DFT results

| crystal | symmetry | system | observed | method | remark | result |
|---|---|---|---|---|---|---|
| sodium chromium oxide (NaCrO2) | C2/m | at a pressure of 8 GPa | - | MACE-MPA-0 (machine-learned potential) | doubtful | volume 10 Å³/atom |
| Ga2NP | P4/mmm | - | - | LDA | - | density of states within about 0.2 eV of the Fermi level 0.397 states/eV per atom; mean Fermi velocity 5.759 10⁵ m/s |
| Sr3AlAs3 | Cmce | -4.5% uniaxial strain along [100] | unstrained Sr3AlAs3 (Cmce): volume 28.48 Å³/atom (200 K, diffraction) | PET-OMAD-S (machine-learned potential) | - | volume 27 Å³/atom |
| Al2PAs | R3m | - | - | MACE-MPA-0 (machine-learned potential) | - | shear modulus (Hill average) 39.02 GPa; Young's modulus (Hill average) 102.4 GPa; elastic constant C11 152.0 GPa; elastic constant C12 64.47 GPa; elastic constant C13 55.80 GPa; elastic constant C33 162.3 GPa |
| rock salt indium(II) selenide | Fm-3m | - | - | PBEsol | - | density of states within about 0.2 eV of the Fermi level 0.476 states/eV per atom; mean Fermi velocity 8.908 10⁵ m/s; energy relative to the I4/mcm structure -22.67 meV/atom |
| europous carbonate (EuCO3) | R3m | - | - | PBE | - | volume 13 Å³/atom |
| Ti8Si5Ge3 | C2/m | - | - | PBE | - | formation energy -0.5 eV/atom |
| ReTiSe4 | P-6m2 | at a pressure of 0.5 GPa | - | PBE+D3(BJ) | - | volume 20 Å³/atom |
| InTi2N | P63/mmc | at a pressure of 6 GPa | - | PBEsol | - | change in volume -3.606 % |
| wurtzite boron monophosphide | - | uniaxial strain ε = +3% along [11-20] | unstrained BP (zinc blende, F-43m): highest zone-centre phonon 794 cm⁻¹ (300 K, Raman scattering) | LDA | without LO-TO splitting | highest zone-center phonon 807 cm-1 |
| BiLiCs2Cl6 | Fm-3m | at a pressure of 4 GPa | - | PW91 | - | theoretical smallest direct gap 4.061 eV |
| AlGa5P3As3 | Pmm2 | - | - | PET-OMat-S (machine-learned potential) | - | volume 22 Å³/atom |
| Nb4TaN5 | P-6m2 | - | - | PET-OMat-S (machine-learned potential) | - | formation energy -1.2 eV/atom |
| B1 titanium monocarbide | - | - | longitudinal speed of sound 10.12 km/s (ceramic, ultrasonic pulse-echo), transverse speed of sound 6.1 km/s (ceramic, 96% dense, pulse-echo ultrasonic), Debye temperature 845 K (calorimetric, per gram-atom basis, average or preferred value, low-temperature heat capacity) | GFN1-xTB (tight binding) | - | longitudinal speed of sound in a polycrystal 9.526 km/s; transverse speed of sound in a polycrystal 5.266 km/s; elastic Debye temperature 816.3 K |
| VSeS | P-6m2 | in the unit cell of MoSeS | - | PBE+D3(BJ) | - | density of states within about 0.4 eV of the Fermi level 0.478 states/eV per atom; spin polarisation near the Fermi level -11.46 %; largest spin moment on one atom 0.802 μB |
| Ge2BiSb3Te8 | - | 2D sheet, in-plane ε_xx = ε_yy = +0.75% | - | PBE0@PBE | doubtful | ionization potential 5.1 eV |
| body-centered cubic molybdenum | - | - | shear modulus 116 GPa (bcc), Young's modulus 324 GPa (wire), C11 460 GPa (bcc, single crystal, 298 K), C12 176 GPa (single crystal, 293 K, ultrasonic), C44 110 GPa (bcc, single crystal, 298 K) | SevenNet-l3i5 (machine-learned potential) | - | shear modulus (Hill average) 32.82 GPa; Young's modulus (Hill average) 94.64 GPa; elastic constant C11 376.2 GPa; elastic constant C12 219.3 GPa; elastic constant C44 16.63 GPa |
| AlSc3N4 | P4/mmm | uniaxial strain ε = +2.4% along [110] | - | HSEsol | - | theoretical smallest direct gap 1.016 eV |
| MgS | Fm-3m | on the lattice of MgSe | unstrained MgS (B1, Fm-3m): refractive index 2.271 (at 589 nm); unstrained MgS (rock salt, Fm-3m): electronic permittivity 5.1 | PBE | - | mean electronic relative permittivity 5.505; long-wavelength refractive index (mean over directions) 2.346; birefringence (extraordinary less ordinary index) 0.000 |
| Nb3TaAs2P2 | Cm | - | - | r2SCAN | - | lattice constant a 12.10 Å; lattice constant b 3.377 Å; lattice constant c 6.819 Å; density 8.345 g/cm³; mean distance to the nearest neighbour 2.557 Å; β of the conventional cell 106.4 ° |
| In3GaO6 | Pm | [100] axis strained by +3%, remaining dimensions unchanged | - | HSE06@PBE | - | theoretical band gap 2.2 eV |
| bismuth iodide (BiI3) | P-3 | (0001) biaxial strain, ε = +2.4% | unstrained BiI3 (P-3): a = 7.498, c = 20.676 Å (diffraction); unstrained BiI3 (hexagonal, R-3): density 5.78 g/cm³ (298 K) | PBE+D3(BJ) | - | lattice constant a 7.689 Å; lattice constant c 22.04 Å; density 5.206 g/cm³; mean distance to the nearest neighbour 3.098 Å; shortest distance from Bi to its first shell of neighbours 3.097 Å; longest distance from Bi to its first shell of neighbours 3.113 Å |
| Rh8Eu2SrB6 | Fmmm | - | - | PBE+U | - | largest spin moment on one atom 6.710 μB |
| In2Al8P5Sb5 | Cm | +3% uniaxial strain along [010] | - | PBE | - | volume 27 Å³/atom |